Computed values

Within r²SCAN, the (0001) surface of SrCuGe (space group P-6m2) is found to have a surface energy of 1.07 J/m².
AuGeTe (space group P3m1) was studied in G₀W₀@r2SCAN, where its lifetime of electrons at 2 eV by G0W0 equals 11.4 fs, its inelastic mean free path of electrons at 2 eV by G0W0 equals 13.0 nm, its inelastic mean free path of electrons at 5 eV by G0W0 equals 2.6 nm, its lifetime of holes at 2 eV by G0W0 equals 7.1 fs and its inelastic mean free path of holes at 2 eV by G0W0 equals 6.7 nm.
Within derived from AMSET without the carriers' screening of phonons (r2SCAN's bands fitted to HSE06's, with spin-orbit coupling), and from the phonons' Boltzmann equation (r2SCAN+rVV10), NbSe2Cl2 (space group P-1) is found to have a peak figure of merit with holes at 600 K for the lattice scaled from 300 K of 0.078.
Within Boltzmann equation in r2SCAN, Ca6N3IBr2 (space group P-3m1) is found to have a share of the lattice thermal conductivity that is tunnelling between modes at 300 K by the Boltzmann equation in r2SCAN of 4.52 %, a ratio of the best direction's lattice thermal conductivity to the worst's at 300 K by the Boltzmann equation in r2SCAN of 2.16, a lattice thermal conductivity in its worst direction at 300 K by the Boltzmann equation in r2SCAN of 2.46 W/(m K), a mean width of the phonons, as a share of their frequency, at 300 K by the Boltzmann equation in r2SCAN of 2.77 %, a mean lattice thermal conductivity at 300 K by the Boltzmann equation in r2SCAN of 4.36 W/(m K) and a mean lattice thermal conductivity in r2SCAN at 300 K in grains of 20 nm of 2.46 W/(m K).
As measured, ZnSnP2 (I-42d) has a thermal conductivity of 4.2 W/(m K) (polycrystal, 300 K, flash thermal diffusivity). chalcopyrite ZnSnP2 (space group I-42d) (temperature: 300) was studied in HSE, where its lattice thermal conductivity in its best direction at 300 K by the Boltzmann equation in HSE06 equals 38.86 W/(m K), its mean lattice thermal conductivity with one isotope of each element at 300 K by the Boltzmann equation in HSE06 equals 42.31 W/(m K), its share of the heat-carrying phonons' scattering that is by four-phonon collisions at 300 K by the Boltzmann equation in HSE06 equals 13.2 %, its free path beyond which half of the heat is carried at 300 K by the Boltzmann equation in HSE06 equals 434.4 nm, its lattice thermal conductivity along a at 300 K by the Boltzmann equation in HSE06 equals 36.91 W/(m K) and its lattice thermal conductivity along b at 300 K by the Boltzmann equation in HSE06 equals 36.91 W/(m K).
Tb3Ag3Ga8 (011) (space group Immm) was studied in r²SCAN, where its surface energy equals 1.10 J/m².
Al6MoO12 (space group R-3) was studied in r²SCAN, where its density equals 4.36 g/cm³, its energy above competing phases equals 156 meV/atom and its cohesive energy equals 6.13 eV/atom.
Sr4ZrN4 (space group P-1) was studied in HSE, where its calculated band gap equals 1.79 eV.